Formula  Symmetry  System  Functional  Remark  Result  measured
trigonal W2MoTe6  P3m1, trigonal  -  HSE06 hybrid DFT  -  calculated widest gap in the density of states around EF 1.225 eV; calculated energy gap between occupied and unoccupied states 1.225 eV  -
rhombohedral Cs4HgP2  R-3m, rhombohedral  neutral P(Hg) center, 28 atoms/cell  DD-RSH-CAM  -  calculated widest gap in the density of states around EF 1.383 eV; calculated energy gap between occupied and unoccupied states 1.383 eV; total magnetization of the cell 1 Bohr magnetons; highest spin magnetic moment among all atomic sites 0.183 Bohr magnetons  -
monoclinic Li2MnF5  C2/c, monoclinic  -  BLYP  -  calculated widest gap in the density of states around EF 1.243 eV; calculated energy gap between occupied and unoccupied states 1.134 eV  -
monoclinic ordered Zn0.5Hg0.5S0.5Se0.5  Cm, monoclinic  ε_biaxial = -3%, strain plane (10-10) in the ordered-cell basis  TASK  -  calculated widest gap in the density of states around EF 1.297 eV; calculated energy gap between occupied and unoccupied states 1.297 eV  -
In2Si2O7  C2/m  Ge substituting for In, 1 in 6  HSE06 hybrid DFT  -  calculated widest gap in the density of states around EF 2.644 eV; calculated energy gap between occupied and unoccupied states 1.092 eV; total magnetization of the cell 1 Bohr magnetons; highest spin magnetic moment among all atomic sites 0.280 Bohr magnetons  -
orthorhombic Li2O  Pnma, orthorhombic  -  DSH  -  calculated widest gap in the density of states around EF 9.307 eV; calculated energy gap between occupied and unoccupied states 9.307 eV  Li2O (Fm-3m): band gap 8.0 eV
Ca5H5BrCl9  P1  close pair  HISS+SOC  -  calculated widest gap in the density of states around EF 7.553 eV; calculated energy gap between occupied and unoccupied states 7.553 eV  -
orthorhombic GaSF  Pnnm, orthorhombic  P(S) center, on 1 of 8 sublattice sites  rVV10  doubtful  calculated widest gap in the density of states around EF 1.103 eV  -
CsRbK2OI2  I4mm  neutral O interstitial, 35-atom cell  r2SCAN meta-GGA  -  calculated widest gap in the density of states around EF 1.880 eV; calculated energy gap between occupied and unoccupied states 1.880 eV  -
In3GaP4  Pm  -  HSE06 hybrid DFT  -  calculated widest gap in the density of states around EF 1.448 eV; calculated energy gap between occupied and unoccupied states 1.448 eV  In0.75Ga0.25P (P63mc): band gap 1.6 eV (nanostructure, 10 K, photoluminescence assigned to band-to-band emission)
tetragonal ordered CuGa0.5Al0.5Se2  I-42m, tetragonal  -  HSE06 hybrid DFT  -  calculated widest gap in the density of states around EF 1.381 eV; calculated energy gap between occupied and unoccupied states 1.381 eV  CuGa0.5Al0.5Se2 (alloy): band gap 2.21 eV (single crystal, 10 K, from A exciton series, wavelength-modulated reflectivity)
rhombohedral MgCoO3  R-3, rhombohedral  F(O) center, on 1 of 24 sublattice sites  HSE06 hybrid DFT  doubtful: the cell isn't fully relaxed  calculated widest gap in the density of states around EF 2.587 eV; calculated energy gap between occupied and unoccupied states 2.587 eV; total magnetization of the cell 7 Bohr magnetons; highest spin magnetic moment among all atomic sites 0.991 Bohr magnetons  -
tetragonal Cd2ZnSeTe2  I-4m2, tetragonal  neutral Te(Se) center, 30 atoms/cell  MN15  -  calculated widest gap in the density of states around EF 2.420 eV; calculated energy gap between occupied and unoccupied states 2.420 eV  -
Ga8Te3S5  P1  Br substituting for S (site 4 of 5), 1 in 10  PBEsol+D3  -  calculated widest gap in the density of states around EF 0.452 eV; calculated energy gap between occupied and unoccupied states 0.000 eV  -
Cd4HgTe5  Cm  -  HSE06 hybrid DFT  -  calculated widest gap in the density of states around EF 1.151 eV; calculated energy gap between occupied and unoccupied states 1.151 eV  Cd4HgTe5 (alloy, F-43m): band gap 1.05 eV (300 K, optical transmission)
monoclinic Ag2ZnSiO4  Pc, monoclinic  Rh(Zn) center, on 1 of 4 sublattice sites  DD-RSH-CAM  -  calculated widest gap in the density of states around EF 3.105 eV; calculated energy gap between occupied and unoccupied states 3.105 eV; total magnetization of the cell 3 Bohr magnetons; highest spin magnetic moment among all atomic sites 2.247 Bohr magnetons  -
FeSi-type RuSi  -  -  HSE06 hybrid DFT  -  calculated widest gap in the density of states around EF 0.782 eV; calculated energy gap between occupied and unoccupied states 0.782 eV  band gap 0.26 eV (electrical transport)
rhombohedral ordered Mg0.5Cd0.5S0.75Se0.25  R3m, rhombohedral  Hg(Cd) center (next to 1 S and 3 Se), on 1 of 8 sublattice sites  r2SCAN meta-GGA  -  calculated widest gap in the density of states around EF 1.591 eV; calculated energy gap between occupied and unoccupied states 1.591 eV  -
MgGa2GeN4  I-42m  S substituting for N, 5% S  HSE06 hybrid DFT  -  calculated widest gap in the density of states around EF 3.129 eV; calculated energy gap between occupied and unoccupied states 0.000 eV  -
Mg2CdZnTe4  I-42m  -  r2SCAN meta-GGA  -  calculated widest gap in the density of states around EF 2.044 eV; calculated energy gap between occupied and unoccupied states 2.044 eV  -
high-pressure hexagonal Li2CO3  -  neutral O(i) center, 36 atoms/cell  DD-PBE0  -  calculated widest gap in the density of states around EF 8.341 eV; calculated energy gap between occupied and unoccupied states 8.341 eV  undoped Li2CO3 (C2/c): optical gap 7.5 eV (roughly, between 7.1 and 7.6 eV by the onset's assumed shape, at 295 K, by reflection electron energy loss spectroscopy)
Cs4HCl2Br  P2/m  neutral Cl vacancy (site 2 of 2), 32-atom cell  HSE06 hybrid DFT  -  calculated widest gap in the density of states around EF 2.768 eV; calculated energy gap between occupied and unoccupied states 0.696 eV; total magnetization of the cell 1 Bohr magnetons; highest spin magnetic moment among all atomic sites 0.017 Bohr magnetons  -
SnGe12Si3  P3m1  Al substituting for Si (site 2 of 3), 1 in 9  HSE06 hybrid DFT  -  calculated widest gap in the density of states around EF 0.363 eV; calculated energy gap between occupied and unoccupied states 0.000 eV  -
cubic NaMoTl2F6  Fm-3m, cubic  Ge(Tl) center, on 1 of 8 sublattice sites  r2SCAN meta-GGA  doubtful: the moment doesn't fit the electron count, so bands are partly filled on this k-mesh  calculated widest gap in the density of states around EF 1.507 eV; calculated energy gap between occupied and unoccupied states 0.000 eV  -
monoclinic ordered GeS0.125Se0.875  Cm, monoclinic  As(Se) center (site 1 of 5), on 1 of 14 sublattice sites  HSE06 hybrid DFT  -  calculated widest gap in the density of states around EF 1.133 eV; calculated energy gap between occupied and unoccupied states 0.000 eV  -
trigonal SnPt2SSe5  P3m1, trigonal  neutral V(Se) center (site 3 of 5), 36 atoms/cell  HSE06+D3(BJ)  -  calculated widest gap in the density of states around EF 0.653 eV; calculated energy gap between occupied and unoccupied states 0.653 eV  -
CaTa2O6  C2/m  neutral Ta vacancy, 36-atom cell  HSE06 hybrid DFT  -  calculated widest gap in the density of states around EF 2.846 eV; calculated energy gap between occupied and unoccupied states 0.698 eV; total magnetization of the cell 1 Bohr magnetons; highest spin magnetic moment among all atomic sites 0.521 Bohr magnetons  undoped CaTa2O6 (phase not stated): band gap 4.0 eV
triclinic BiInSb6Te12  P1, triclinic  Cd(Sb) center (site 4 of 6), on 1 of 12 sublattice sites  HSE06+D3(BJ)  -  calculated widest gap in the density of states around EF 0.433 eV; calculated energy gap between occupied and unoccupied states 0.000 eV  -
trigonal CsHgTlCl6  P312, trigonal  Pb(Tl) center, on 1 of 6 sublattice sites  HSE06 hybrid DFT  -  calculated widest gap in the density of states around EF 1.506 eV; calculated energy gap between occupied and unoccupied states 0.957 eV; total magnetization of the cell 1 Bohr magnetons; highest spin magnetic moment among all atomic sites 0.243 Bohr magnetons  -
orthorhombic BSF  Amm2, orthorhombic  neutral V(S) center, 24 atoms/cell  DD-r2SCANH  -  calculated widest gap in the density of states around EF 5.187 eV; calculated energy gap between occupied and unoccupied states 5.187 eV  -
orthorhombic BaAu2SiSe4  I222, orthorhombic  -  TASK  -  calculated widest gap in the density of states around EF 2.072 eV; calculated energy gap between occupied and unoccupied states 2.072 eV  -
cubic Ca2Nb2O7  Fd-3m, cubic  Pt(Nb) center, on 1 of 8 sublattice sites  HSE06 hybrid DFT  -  calculated widest gap in the density of states around EF 2.548 eV; calculated energy gap between occupied and unoccupied states 0.000 eV; total magnetization of the cell 1 Bohr magnetons; highest spin magnetic moment among all atomic sites 0.246 Bohr magnetons  undoped Ca2Nb2O7 (phase not stated): band gap 4.3 eV (powder)